Computed values

## B3 beryllium sulphide
PBEsol results
atomic volume: 14.2 Å^3/atom

## GaCu<sub>2</sub>BTe<sub>4</sub> (I-4), under uniaxial strain of +0.5% in the [100] direction
rev-vdW-DF2 results
atomic volume: 25.4 Å^3/atom

## Al<sub>4</sub>P<sub>2</sub>AsSb (I-4)
LDA results
atomic volume: 22.5 Å^3/atom

## Zn<sub>4</sub>CuNi<sub>2</sub> (I4/mmm)
r2SCAN results
atomic volume: 13.1 Å^3/atom

## dihafnium nitride (P4<sub>2</sub>/mnm)
r2SCAN results
atomic volume: 15.4 Å^3/atom

## AuPd<sub>2</sub>Pt (P4/mmm)
r2SCAN results
atomic volume: 15.6 Å^3/atom

## rhombohedral BFO (R3c), under uniaxial strain of -1% in the [0001] direction
r2SCAN results
atomic volume: 12.4 Å^3/atom
expt.: unstrained BiFeO3 (R3c): volume = 12.48 Å³/atom (diffraction)

## RuNb<sub>2</sub> (Fmmm)
OFR2 results
atomic volume: 16.3 Å^3/atom

## NbTaLu<sub>2</sub>O<sub>8</sub> (P2)
PBEsol results
atomic volume: 11.7 Å^3/atom

## GaNi<sub>2</sub>Y<sub>2</sub> (Immm), +1.5% (001) biaxial strain
optB86b-vdW results
atomic volume: 18.5 Å^3/atom

## Bi7SbO12 (P1)
PBEsol results
atomic volume: 17.5 Å^3/atom

## MnP-type nickel monosilicide (Pnma), under uniaxial strain of +2% in the [100] direction
PBEsol results
atomic volume: 11.9 Å^3/atom
expt.: unstrained NiSi (Pnma): volume = 12.15 Å³/atom (diffraction)